[HISS] HfAuIn [F4̄3m, cubic]: calculated largest spacing between adjacent energy levels near the Fermi level = 0.624 eV, calculated E_LUMO − E_HOMO = 0.624 eV
[DFT-LDA] hexagonal-diamond Ge [P63/mmc] (remark: doubtful: the k-points may have missed a band edge, or a crossing of bands): calculated largest spacing between adjacent energy levels near the Fermi level = 0.204 eV, calculated E_LUMO − E_HOMO = 0.204 eV
[B1WC] WMo2VTe8 [P-6m2] (remark: doubtful): calculated largest spacing between adjacent energy levels near the Fermi level = 0.738 eV, calculated E_LUMO − E_HOMO = 0.738 eV
[HISS] Mg3BN3 [P4/mmm]: calculated largest spacing between adjacent energy levels near the Fermi level = 2.034 eV, calculated E_LUMO − E_HOMO = 2.034 eV
[PBEsol+SOC] CaIrO3-type MgSiO₃, Co incorporated on the Mg sublattice (Co(Mg)), 1 in 6 (remark: doubtful): calculated largest spacing between adjacent energy levels near the Fermi level = 1.435 eV [measured: undoped MgSiO3 (enstatite, Pbca): band gap = 8.8 eV (300 K, normal-incidence specular reflectance)]
[GGA-PBEsol] Bi₂S₂Se, Br incorporated on the Se sublattice (Br(Se)) in a sheet, 1 in 7: calculated largest spacing between adjacent energy levels near the Fermi level = 0.954 eV, calculated E_LUMO − E_HOMO = 0.000 eV
[HSE] Pb₃Ga₃Ge₂SbO₁₄ [P321, trigonal]: calculated largest spacing between adjacent energy levels near the Fermi level = 3.888 eV, calculated E_LUMO − E_HOMO = 3.888 eV
[GGA-PBEsol] chalcopyrite CdGeP₂, Si incorporated on the Cd sublattice (Si(Cd)), 1 in 10: calculated largest spacing between adjacent energy levels near the Fermi level = 0.568 eV, calculated E_LUMO − E_HOMO = 0.000 eV [measured: undoped CdGeP2 (I-42d): band gap = 1.8 eV]
[r²SCAN] Cu₂WO₅ [C2/m, monoclinic], N incorporated on the O sublattice (N(O)) (4-fold site), 1 in 20: calculated largest spacing between adjacent energy levels near the Fermi level = 0.419 eV, calculated E_LUMO − E_HOMO = 0.419 eV
[HLE17] YBiCl6 [C2]: calculated largest spacing between adjacent energy levels near the Fermi level = 4.718 eV, calculated E_LUMO − E_HOMO = 4.718 eV
[r²SCAN+D3(BJ)] Ga₅P₃Se₃ [Pm, monoclinic], I incorporated on the Se sublattice (I(Se)) (3-fold site), 1 in 9: calculated largest spacing between adjacent energy levels near the Fermi level = 1.144 eV, calculated E_LUMO − E_HOMO = 0.000 eV
[HSE] SrBi₂O₆ [P6₃/mcm, hexagonal]: calculated largest spacing between adjacent energy levels near the Fermi level = 2.606 eV, calculated E_LUMO − E_HOMO = 2.606 eV [measured: SrBi2O6 (P-31m): optical gap = 2.0 eV (diffuse reflectance)]
[LC-ωPBE] K₂Te₃ [Pnma, orthorhombic], Na incorporated on the K sublattice (Na(K)), 1 in 24: calculated largest spacing between adjacent energy levels near the Fermi level = 6.046 eV, calculated E_LUMO − E_HOMO = 6.046 eV
[M08-SO] ordered In₀.₂₅Al₀.₇₅P₀.₂₅As₀.₇₅ [P3m1, trigonal]: calculated largest spacing between adjacent energy levels near the Fermi level = 3.628 eV, calculated E_LUMO − E_HOMO = 3.628 eV
[HSE] MgCu₂SiSe₄ [I4̄2m, tetragonal], Ge incorporated on the Si sublattice (Ge(Si)), 1 in 4: calculated largest spacing between adjacent energy levels near the Fermi level = 1.683 eV, calculated E_LUMO − E_HOMO = 1.683 eV
[HSE] CdO [R3m, rhombohedral], In incorporated on the Cd sublattice (In(Cd)) (site 2 of 3), 1 in 21: calculated largest spacing between adjacent energy levels near the Fermi level = 0.875 eV, calculated E_LUMO − E_HOMO = 0.000 eV [measured: undoped CdO (Fm-3m): optical gap = 2.5 eV]
[HSE] wolframite-type MgWO₄, Sc incorporated on the W sublattice (Sc(W)), 1 in 4: calculated largest spacing between adjacent energy levels near the Fermi level = 2.226 eV, calculated E_LUMO − E_HOMO = 1.371 eV, net spin magnetic moment per cell = 3 μ_B, maximum local spin moment = 0.719 μ_B [measured: undoped MgWO4 (wolframite, monoclinic, P2/c): band gap = 4.06 eV]
[HSE] MgCu₂SiSTe₃ [Cm, monoclinic], Sb incorporated on the Te sublattice (Sb(Te)) (site 1 of 2), 1 in 12: calculated largest spacing between adjacent energy levels near the Fermi level = 1.464 eV, calculated E_LUMO − E_HOMO = 0.000 eV
[DD-r²SCANH] SrHfO₃ [Pnma, orthorhombic], Ba incorporated on the Sr sublattice (Ba(Sr)), 1 in 8: calculated largest spacing between adjacent energy levels near the Fermi level = 6.837 eV, calculated E_LUMO − E_HOMO = 6.837 eV [measured: SrHfO3 (Pnma): band gap = 6.1 eV (film, spectroscopic ellipsometry)]
[HSE] Cd4Zn3S4Se3 [R3m], neutral Cd vacancy (site 1 of 4), 42-atom cell (remark: doubtful: the moment doesn't fit the electron count, so bands are partly filled on this k-mesh): calculated largest spacing between adjacent energy levels near the Fermi level = 1.491 eV, calculated E_LUMO − E_HOMO = 0.000 eV, net spin magnetic moment per cell = 1 μ_B, maximum local spin moment = 0.536 μ_B
[r²SCAN] GeS₂ [Pc, monoclinic], Te incorporated on the S sublattice (Te(S)) (site 7 of 12), 1 in 24: calculated largest spacing between adjacent energy levels near the Fermi level = 2.276 eV, calculated E_LUMO − E_HOMO = 2.276 eV [measured: undoped GeS2 (phase not stated): band gap = 3.4 eV]
[GAM] InGa₂P₃ [Pmn2₁, orthorhombic], neutral In on the Ga site (In(Ga)) (site 2 of 2), 24-atom cell: calculated largest spacing between adjacent energy levels near the Fermi level = 1.502 eV, calculated E_LUMO − E_HOMO = 1.502 eV
[HSE] EuBrI [Pnma], neutral Br vacancy, 24-atom cell (remark: doubtful): calculated largest spacing between adjacent energy levels near the Fermi level = 1.812 eV
[PBE0] CaGe₂O₅ [Pbam, orthorhombic], Sn incorporated on the Ca sublattice (Sn(Ca)), 1 in 4: calculated largest spacing between adjacent energy levels near the Fermi level = 2.722 eV, calculated E_LUMO − E_HOMO = 2.722 eV